[PBE0@PBE] MoSeTe (space group R3m): theoretical energy band gap = 1.61 eV
[r²SCAN] ordered Ge0.875Si0.125 (space group Cmm2), +1% biaxial strain in the (001) plane: lattice constant a = 8.022 Å, b = 13.26 Å, c-axis length = 6.851 Å, density ρ = 4.891 g/cm3, avg. NN distance r_NN = 2.429 Å, min. Ge–1NN distance = 2.400 Å
[PET-OMat-S (machine-learned potential)] AgFeOTe (space group R3m) (remark: not the ground state): second-order elastic constant C11 = 62.87 GPa, second-order elastic constant C12 = 64.50 GPa, second-order elastic constant C13 = 16.06 GPa, second-order elastic constant C33 = 77.55 GPa, second-order elastic constant C44 = -148.0 GPa
[PBE] Sc2AlBiO6 (space group R3): theoretical energy band gap = 2.61 eV
[PBE+D3(BJ)] zirconium iodide (ZrI4) (space group C2/c): average volume per atom = 39.3 A^3/atom
[PBE+D3(BJ)] 1T-SnSSe: CBM effective mass = 0.31 m_e
[GW (G₀W₀@PBE)] strontium hafnium oxide (SrHfO3) (space group R3m): theoretical direct band gap = 5.820 eV; vs experiment: SrHfO3 (Pnma): band gap = 6.1 eV (film, spectroscopic ellipsometry)
[AM05] strontium aluminum titanium oxide (SrAl2TiO6) (space group I-42m): harmonic mean of the directional hole effective masses = 1.017 m_e
[PBE+D3(BJ)] Ag2ClBr (space group Imma) (remark: doubtful: it includes the strain energy of another functional's geometry): formation energy from the elements = -0.48 eV per atom
[MACE-MPA-0+D3(BJ) (machine-learned potential)] silver aluminum selenide (AgAl5Se8) (space group F-43m), -3% biaxial strain in the (001) plane: average volume per atom = 21.1 A^3/atom
[PBEsol] magnesium copper oxide (Mg3CuO4) (space group Pm-3m): average volume per atom = 9.2 A^3/atom
[PBEsol] magnesium tin zinc oxide (Mg4SnZnO6) (space group P2/m), at 2 GPa: harmonic mean of the directional hole effective masses = 1.585 m_e
[LDA] ordered MoS0.5SeTe0.5 (space group P3m1), +1.5% biaxial strain in the (0001) plane: lowest optical-branch frequency at the BZ center (negative for an imaginary mode) = 27.57 1/cm
[MACE-MPA-0 (machine-learned potential)] NbTa2C2Si (space group P-3m1): bulk modulus K = 179 GPa
[PBE] ordered In0.75Ga0.25Te, freestanding sheet: ionization energy = 5.40 eV
[PET-MAD-S 1.6 (machine-learned potential)] ordered Ga0.5In0.5N (space group P4/mmm): bulk modulus K = 215 GPa
[PBE+D3(BJ)] ordered HgCl0.5Br1.5, freestanding sheet (remark: doubtful: it relaxed to a cell whose proportions differ from the given one's by over 8%): ionization energy = 7.11 eV
[PET-MAD-S 1.6 (machine-learned potential)] gallium aluminum phosphide (Ga2AlP3) (space group I-4m2) (remark: without LO-TO splitting): highest Γ-point phonon frequency = 442 1/cm
[PET-OMat-S+D3(BJ) (machine-learned potential)] NbAs (space group I41md): lowest optical-branch frequency at the BZ center (negative for an imaginary mode) = 150.3 1/cm
[PBE] B2 RhAl, at 7.5 GPa: electronic density of states near the Fermi level (within about 0.2 eV) = 0.261 states/eV per atom, average electron speed at the Fermi level = 5.760 10⁵ m/s
[PBEsol] 4H-SiC (space group P63mc), -0.5% biaxial strain in the (0001) plane: theoretical energy band gap = 2.07 eV; vs experiment: unstrained SiC (4H polytype, P63mc): band gap = 3.26 eV
[MACE-MPA-0 (machine-learned potential)] sudburyite (PdSb) (space group P63/mmc), +1.5% biaxial strain in the (10-10) plane: average volume per atom = 21.4 A^3/atom; vs experiment: unstrained PdSb (P63/mmc): volume = 20.10 Å³/atom (diffraction)
[PBE+D3(BJ)] LiZn (space group Pm-3m): electronic density of states near the Fermi level (within about 0.2 eV) = 0.302 states/eV per atom, average electron speed at the Fermi level = 10.80 10⁵ m/s
[MACE-MPA-0 (machine-learned potential)] Sc4BN5 (space group R-3m): average volume per atom = 10.4 A^3/atom
[r2SCAN+rVV10+SOC] ordered WS0.5Se0.75Te0.75 (space group P3m1) (remark: doubtful: it includes the strain energy of another functional's geometry): formation energy from the elements = -0.43 eV per atom
[PBE] Sc3AlN4 (space group C2/m), +2.25% shear strain between [100] and [010] (remark: without LO-TO splitting): highest Γ-point phonon frequency = 655 1/cm
[optB88-vdW] ordered ScGa0.5Al0.5O3 (space group Cm), +1.5% uniaxial strain along [100] (remark: doubtful): harmonic mean of the directional hole effective masses = 2.295 m_e
[r²SCAN] sodium zinc vanadium oxide (NaZnVO4) (space group Cmcm): magnetization M = 0.00 Bohr magnetons per atom
[PBEsol] ordered In0.5Al0.5N (space group P3m1), +1.5% uniaxial strain along [1-100] (remark: without LO-TO splitting): highest Γ-point phonon frequency = 702 1/cm
[PBE] Nb-Cu compound NbCu (space group R-3m), on the lattice of MoCu: electronic density of states near the Fermi level (within about 0.2 eV) = 0.780 states/eV per atom, average electron speed at the Fermi level = 5.787 10⁵ m/s
[optB88-vdW] zircon-type HfSiO4, +3.6% uniaxial strain along [100]: harmonic mean of the directional hole effective masses = 2.241 m_e
[PBE] ZrSi3O8 (space group C2/m): theoretical energy band gap = 3.01 eV